Calculated properties

* InSbO$_{3}$ in R3m, under an applied pressure of 6 GPa: DFT-r2SCAN lowest Γ-point phonon frequency excluding acoustic modes (imaginary reported as negative) 156.2 cm^-1, ε$_{∞}$ (isotropic average) 4.240, n$_{∞}$ (orientational average) 2.059, optical birefringence (extraordinary minus ordinary) -0.085
* Cs$_{2}$Cd$_{2}$SnTe$_{4}$ in C2/m: MS0 atomic volume 38.9 Å^3/atom
* CuBiZrS$_{4}$ in Imma: DFT-HSE06 calculated E$_{gap}$ 0.99 eV
* NaIrSSe in R3m: DD-r2SCANH calculated E$_{gap}$ 1.60 eV
* Hf2NbAu in P4/mmm: PET-MAD-S 1.6 (machine-learned potential) (remark: without LO-TO splitting) highest-frequency Γ mode without LO–TO splitting 196 cm^-1
* Cs2HfCl2I4 in C2/m: DFT-PBEsol heat of formation -1.65 eV/atom
* Y2IrSi2 in P4/mbm: DFT-HSE06 calculated E$_{gap}$ 0.00 eV
* silicon ditelluride in I$\bar{4}$2d: DFT-PBEsol highest Γ-point phonon frequency of the simulation cell 374.4 cm^-1
* Sn$_{2}$CuIn in P4/mmm: DFT-PBEsol atomic volume 22.2 Å^3/atom
* BN in Fm-3m: B1WC calculated direct gap E$_{g}$,dir 7.271 eV; vs measured: BN (hexagonal (layered), P63/mmc): smallest direct gap = 6.42 eV (film, 300 K, photocurrent excitation spectroscopy)
* In2Bi2Se5 in P-3m1, -1.5% biaxial strain in the (0001) plane: BEEF-vdW atomic volume 29.4 Å^3/atom
* MgPt$_{2}$In in I4/mmm: PET-OMat-S (machine-learned potential) heat of formation -0.67 eV/atom